{"compound": "Y3Rh2ZnIn3", "space_group": "P-62m", "method": "PET-OMat-S (machine-learned potential)", "volume [Å³ per atom]": 21.8}
{"compound": "Sn2Hg2SeTe3", "space_group": "C2/m, No. 12", "method": "DFT-PBEsol", "volume [Å³ per atom]": 27.7}
{"compound": "C2H3As", "space_group": "Cmc21, No. 36", "method": "vdW-DF2", "volume [Å³ per atom]": 15.2}
{"compound": "BaMnSb2 (barium manganese antimonide)", "space_group": "P4/nmm, No. 129", "experiment": "BaMnSb2 (I4/mmm): volume = 31.22 Å³/atom (diffraction)", "method": "DFT-PBEsol", "volume [Å³ per atom]": 28.8}